Simulation summary

beta-tritin tetranitride, under uniaxial strain of -1.5% in the [11-20] direction | DFT-PBE | V/N 17.1 Å³ per atom
CsSbP2O8 (space group #147), under uniaxial strain of -0.8% in the [0001] direction | DFT-PBEsol | V/N 15.6 Å³ per atom [expt.: unstrained CsSbP2O8 (P-3): volume 15.50 Å³/atom (293 K, diffraction)]
SnSiC2 (space group P63mc) | DFT-PBE | V/N 13.3 Å³ per atom
Sc2InGaO6 (space group #146) | MACE-MPA-0 (machine-learned potential) | V/N 11.8 Å³ per atom
Ge3Si7 (space group #44), 6 GPa | DFT (LDA) | V/N 19.0 Å³ per atom
Heusler LiAg2In (space group #225) | PET-MAD-S 1.6 (machine-learned potential) | V/N 17.9 Å³ per atom [expt.: volume 17.72 Å³/atom (diffraction)]
TiMo2NbO8 (space group #71) | CHGNet 0.3.0 (machine-learned potential) (remark: doubtful: it relaxed to a cell whose proportions differ from the given one's by over 8%) | V/N 12.0 Å³ per atom
In2Ga3AsN4 (space group #1), under uniaxial strain of +2.4% in the [001] direction | PET-MAD-S 1.6 (machine-learned potential) | V/N 15.0 Å³ per atom
MgZn3O4 (space group #160) | MACE-MPA-0+D3(BJ) (machine-learned potential) | V/N 12.1 Å³ per atom
In8NAs4Sb3 (space group #156) | DFT-PBEsol | V/N 28.8 Å³ per atom
NaMoS3 (space group #221), 6 GPa | rSCAN | V/N 19.8 Å³ per atom
magnesium titanium trioxide (MgTiO3) (space group #99) | SevenNet-0 (machine-learned potential) | V/N 13.0 Å³ per atom [expt.: MgTiO3 (R-3): volume 10.25 Å³/atom (diffraction)]
β′-AuZn, 10 GPa | DFT-r2SCAN | V/N 14.8 Å³ per atom [expt.: AuZn (Pm-3m) at ambient pressure: volume 15.48 Å³/atom (diffraction)]
PbSrCrBiSe6 (space group #216) | SevenNet-l3i5 (machine-learned potential) | V/N 28.6 Å³ per atom
AlGaP2 (space group #115), -2% isotropic strain within the (001) plane | PET-OMat-S (machine-learned potential) | V/N 20.4 Å³ per atom
wurtzite InN (space group P63mc), -2.25% biaxial strain in the (10-10) plane | PET-MAD-S 1.6+D3(BJ) (machine-learned potential) | V/N 15.0 Å³ per atom [expt.: unstrained InN (P63mc): volume 15.39 Å³/atom (diffraction)]
WMoO6 (space group #90) | DFT-PBEsol | V/N 13.3 Å³ per atom
4H-elemental silicon | GFN1-xTB (tight binding) | V/N 22.0 Å³ per atom [expt.: Si (Fd-3m): volume 20.02 Å³/atom (300 K, diffraction)]
B1 yttrium monoarsenide, under uniaxial strain of -0.75% in the [001] direction | CHGNet 0.3.0 (machine-learned potential) | V/N 24.7 Å³ per atom [expt.: unstrained YAs (Fm-3m): volume 24.21 Å³/atom (diffraction)]
MgZn2S3 (space group #156), +2% isotropic strain within the (0001) plane | DFT (LDA) | V/N 20.0 Å³ per atom
Ta2WMoP4 (space group #25), under uniaxial strain of -0.5% in the [100] direction | PET-OMAD-S (machine-learned potential) | V/N 14.7 Å³ per atom
GeSi3 (space group #8) | Tersoff (force field) | V/N 20.6 Å³ per atom
ZrPbSi2O8 (space group #44), 5 GPa | PET-OMat-S (machine-learned potential) | V/N 10.6 Å³ per atom
AgSbCl2I2 (space group #156) | PBE+D3(BJ) | V/N 28.8 Å³ per atom